DFT results

LDA run on CsRbHfBr4I2 (space group Cm) (remark: doubtful: it includes the strain energy of another functional's geometry) finished: formation energy per atom = -1.80 eV/atom
r2SCAN+D3(BJ)-ATM run on indium niobate (InNbO4) (space group C2/m), on the lattice of GaNbO4 finished: theoretical energy band gap = 4.12 eV
Stillinger-Weber (force field) run on ordered Zn0.25Hg0.75Se0.25Te0.75 (space group R3m) finished: lowest zone-center optical phonon frequency (negative if imaginary) = 54.76 1/cm
HISS run on ordered Ti0.8Zr0.2 (space group I4/m) finished: lowest zone-center optical phonon frequency (negative if imaginary) = 112.6 1/cm
PBEsol run on Li2PbSe3 (space group Imm2) finished: lowest zone-center optical phonon frequency (negative if imaginary) = 32.21 1/cm
r2SCAN run on B2 NiMn (space group Pm-3m), +4.5% uniaxial strain along [111] finished: average volume per atom = 12.8 Å³/atom [experiment: unstrained NiMn (Pm-3m): volume = 13.23 Å³/atom (diffraction)]
PBEsol run on MgInAlTe4 (magnesium indium aluminum telluride) (space group I-4), -2% uniaxial strain along [100] finished: average volume per atom = 32.7 Å³/atom
PET-OMat-S+D3(BJ) (machine-learned potential) run on AlBNP (space group Pmc21) finished: average volume per atom = 11.4 Å³/atom
HISS run on ordered ZnS0.5Te0.5 (space group P3m1), +1.2% biaxial strain in the (11-20) plane finished: average volume per atom = 24.2 Å³/atom
r2SCAN run on ordered Zn0.5Cd0.5O (space group P4/mmm) finished: formation energy referenced to the Fm-3m phases of ZnO and CdO = 116.6 meV/atom, density of electronic states g(E) within roughly 0.4 eV on either side of the Fermi level = 0.105 states/eV per atom
PET-OMat-S (machine-learned potential) run on KVBr6 (space group C2/m) finished: bulk modulus = 5 GPa
HSE06 run on Mg3Hf3Cu3Zn2In (space group Imm2) finished: density of electronic states g(E) within roughly 0.4 eV on either side of the Fermi level = 0.311 states/eV per atom, formation energy referenced to the F-43m phases of MgHfCuZn and MgHfCuIn = -1.999 meV/atom
LDA run on MoIrNiZn (space group I-4m2), on the lattice of TaIrNiZn finished: net magnetic moment μ = 0.00 μB per atom
SCAN run on NaBTiO4 (space group I-4) finished: electron effective mass = 4.41 m_0
r2SCAN run on ordered Ti2Si0.5Sn0.5 (space group C2/m) finished: density of electronic states g(E) within roughly 0.2 eV on either side of the Fermi level = 0.757 states/eV per atom, isotropically averaged Drude plasma energy = 2.979 eV, product of resistivity and electron mean free path, averaged over directions = 17.23 10⁻¹⁶ Ω m²
PBEsol+SOC run on CeCoIrGe2 (space group I-4m2) finished: density of electronic states g(E) within roughly 0.2 eV on either side of the Fermi level = 1.508 states/eV per atom, largest local spin magnetic moment μ_spin = 0.261 μ_B, largest single-atom μ_orb (magnitude) = 0.298 μ_B
PBEsol run on WInO4 (space group P21/c) finished: average volume per atom = 12.1 Å³/atom
PBEsol run on HfZr2N3 (space group P-6m2), on the lattice of HfNb2N3 finished: density of electronic states g(E) within roughly 0.4 eV on either side of the Fermi level = 0.296 states/eV per atom
HISS run on BaMg2Ge2 (barium magnesium germanide) (space group Fmmm) finished: theoretical energy band gap = 0.00 eV
LDA run on In4NPSbAs (space group I-4) finished: theoretical energy band gap = 0.00 eV
r2SCAN+SOC run on Pt3RhCu2Al6 intermetallic (space group I4mm) finished: average volume per atom = 13.7 Å³/atom
r2SCAN run on PdCu (space group R-3m) finished: polycrystalline longitudinal elastic wave velocity v_l = 4.960 km s⁻¹, transverse sound velocity v_t of the polycrystalline aggregate = 2.474 km s⁻¹, Debye temperature (elastic) = 347.8 K
PET-OMat-S (machine-learned potential) run on Mg3Hf2TiZr3Pd3 (space group Cmm2) finished: average volume per atom = 19.8 Å³/atom
HSE06 run on B2PAs (space group Pmc21), +1.2% biaxial strain in the (001) plane finished: theoretical energy band gap = 1.44 eV